Simulation summary

rutile (titanium dioxide) by r²SCAN => electronic dielectric permittivity ε$_{el}$ (r2SCAN meta-GGA) 6.99; vs expt.: electronic permittivity 7.37 (rutile, weighted mean over directions)
Sr$_{5}$Nb$_{4}$O$_{15}$(0001) in P-3c1 by r²SCAN => ionization potential 5.53 eV
MgAg2In3 in P-4m2, spin-orbit: if heavy by anisotropic Eliashberg theory in r2SCAN => anisotropic Eliashberg T$_{c}$ (r2SCAN, with any spin-orbit correction) 0.3 K
AlW$_{3}$O$_{8}$ in P-1 by r2SCAN+U => formation enthalpy -2.28 eV per atom
Ag$_{2}$Ga$_{2}$TeS$_{3}$ in C2 by HSE => calculated minimum direct band gap 1.91 eV
Rb$_{2}$HfS$_{4}$ in Pbca by HSE => calculated E$_{gap}$ 3.07 eV
chalcopyrite BeGeAs$_{2}$ by DD-RSH-CAM with spin-orbit coupling => calculated E$_{gap}$ 1.19 eV
Cu$_{2}$MgO$_{4}$(103) in I4$_{1}$/amd by r2SCAN+U => surface formation energy 1.09 J m⁻²
Y$_{2}$ScN$_{3}$ in P-3m1 by derived from AMSET without the carriers' screening of phonons (r2SCAN's bands fitted to HSE06's, with spin-orbit coupling), and from the phonons' Boltzmann equation (r2SCAN) => peak p-type ZT at 600 K with the lattice thermal conductivity scaled from 300 K 0.126
Pd$_{3}$Bi$_{2}$Te$_{2}$ in C2/m by r2SCAN+rVV10 => average volume per atom 23.5 Å³ per atom
strontium hexaaluminate(10-13) in P6$_{3}$/mmc by r2SCAN+rVV10 (remark: may be polar) => surface formation energy 2.59 J m⁻²
HfPt$_{3}$(021) in Pmmn by r²SCAN => surface formation energy 2.06 J m⁻²
CuTi4Se8 in C2/m by r2SCAN+rVV10 => bulk elastic modulus 58 GPa
Zn$_{2}$SnSiP$_{4}$ in I-4 by Boltzmann equation in r2SCAN => r2SCAN BTE coherent share of κ$_{lat}$ at room temperature 0.28 %, ratio of κ$_{L}$ in the most conductive direction to that in the least conductive at room temperature (Boltzmann transport, r²SCAN) 1.12, lowest principal lattice thermal conductivity at room temperature from the phonon Boltzmann equation with r2SCAN force constants 25.62 W/m·K, r2SCAN BTE mode-averaged phonon linewidth normalized by frequency at room temperature 0.83 %, r²SCAN-calculated mean κ$_{ph}$ at room temperature 27.7 W/m·K
Cd$_{2}$TiO$_{4}$ in P4$_{3}$22 by HSE => average volume per atom 13.0 Å³ per atom
barium monosilicide in Cmcm by r2SCAN+rVV10 => average volume per atom 31.1 Å³ per atom; vs expt.: volume 30.97 Å³/atom (diffraction)
RuIr$_{2}$Te$_{6}$ in C2/m by HSE => net spin moment 0.00 μB/atom
larnite (dicalcium silicate) by a photodiode's simulation (drift-diffusion, with HSE06's gap and AMSET on r2SCAN's bands) (remark: for evenly absorbed light, since the calculation absorbs none) => photodiode 3 dB bandwidth 0.08 GHz, saturation photocurrent per unit area 25.2 A/cm²
Mg$_{2}$Mn$_{3}$O$_{8}$ in P6$_{3}$mc by Boltzmann equation in r2SCAN+U => wave-like tunneling fraction of the lattice thermal conductivity at room temperature from the Boltzmann transport equation with r2SCAN+U 2.21 %, mean relative phonon linewidth at room temperature (BTE, r2SCAN+U) 0.76 %
HgZnTe2 in I-42d, (001) surface by r2SCAN+rVV10 => surface formation energy 0.39 J m⁻²
PrGeH in Cmcm, temperature: 300, mass of: H, mass: 16.0 by Boltzmann equation in r2SCAN, with H's mass set to 16 (remark: without scattering by electrons; metallic, and in good metals electrons carry most of the heat; the lattice part leaves out scattering by electrons, so may be too high) => r2SCAN Boltzmann-transport lattice thermal conductivity κ$_{lat}$ at room temperature, averaged over x, y and z, with the mass of one element artificially changed 8.52 W/m·K, lattice thermal conductivity along the most conductive direction at room temperature (BTE, r2SCAN, atomic mass of one element changed) 10.98 W/m·K, lowest directional κ$_{L}$ at room temperature (r2SCAN, phonon BTE, mass of one element altered) 5.62 W/m·K, κ$_{L}$,max/κ$_{L}$,min at room temperature (r²SCAN, BTE, mass of one element modified) 1.95, r2SCAN BTE isotope-pure κ$_{ph}$ at room temperature, averaged over directions, with one element assigned a different mass 8.70 W/m·K, κ$_{L}$ along a at room temperature (BTE, r2SCAN, one element's mass modified) 8.96 W/m·K
ordered BeSe$_{0.5}$S$_{0.5}$ in P-4m2 by r²SCAN => volumetric mass density 3.40 g/cm3, decomposition energy ΔE$_{d}$ (compound minus competing phases) 16 meV per atom, cohesive energy of the solid 4.33 eV per atom
Ag2InGaTe4 in I-4 by r2SCAN's bands fitted to HSE06's (with spin-orbit coupling) => E$_{CBM}$ − E$_{VBM}$ of the bands used (HSE06+SOC) 0.88 eV
Ru$_{5}$Rh$_{4}$ in R-3m by r2SCAN+rVV10 => bandwidth of hyperbolic dispersion 0.00 eV, chroma C* 1, CIE 1976 lightness (L*) 89, red–green coordinate a* 0.00, CIE b* 0.0, smallest principal plasma frequency ħω_p 5.47 eV
GdCu6O8Cl in Fm-3m by Boltzmann equation in r2SCAN+U (remark: without scattering by electrons or spins; metallic, and in good metals electrons carry most of the heat; the lattice part leaves out scattering by electrons, so may be too high) => r2SCAN+U Boltzmann-transport phonon thermal conductivity anisotropy factor (highest/lowest direction) at room temperature 1.00, κ$_{l}$,avg (300 K, phonon BTE, r2SCAN+U) 12.19 W/m·K
Te$_{4}$O$_{9}$ in R-3 by r2SCAN+rVV10, at 300 K with vibrations => vibrationally corrected r²SCAN volume at room temperature 14.12 Å³ per atom; vs expt.: volume 13.97 Å³/atom (diffraction)
ordered Mg$_{0.5}$Hg$_{0.5}$Te in P-4m2 by Boltzmann equation in r2SCAN+rVV10 => r2SCAN BTE coherent share of κ$_{lat}$ at room temperature 5.76 %, ratio of κ$_{L}$ in the most conductive direction to that in the least conductive at room temperature (Boltzmann transport, r²SCAN) 1.48, lowest principal lattice thermal conductivity at room temperature from the phonon Boltzmann equation with r2SCAN force constants 0.88 W/m·K, r2SCAN BTE mode-averaged phonon linewidth normalized by frequency at room temperature 4.64 %, mean phonon thermal conductivity κ$_{ph}$ at room temperature calculated using r2SCAN with van der Waals corrections 1.16 W/m·K
CaTi(BO$_{3}$)$_{2}$ in R-3 by HSE => HSE06 BTE lattice thermal conductivity κ$_{L}$ in the best-conducting direction at room temperature 9.92 W/m·K
calcium selenate in Pbcn by r²SCAN => average volume per atom 12.5 Å³ per atom
Hf$_{2}$ZrN$_{4}$(001) in Cmcm by r2SCAN+rVV10 => surface formation energy 1.89 J m⁻²
Ti$_{3}$NiZn$_{2}$ in P4mm by r²SCAN => formation enthalpy -0.27 eV per atom
Fe$_{3}$Al$_{2}$Si$_{3}$ in P-1 by derived from AMSET without the carriers' screening of phonons (r2SCAN's bands fitted to HSE06's, with spin-orbit coupling), and from the phonons' Boltzmann equation (r2SCAN) => peak p-type ZT at 600 K with the lattice thermal conductivity scaled from 300 K 0.228